Benchmark for K3Nb3Si2O13 (P-62m)

Volume: calculated: r²SCAN+rVV10 13.18 Å³/atom | measured: 13.53 Å³/atom (diffraction)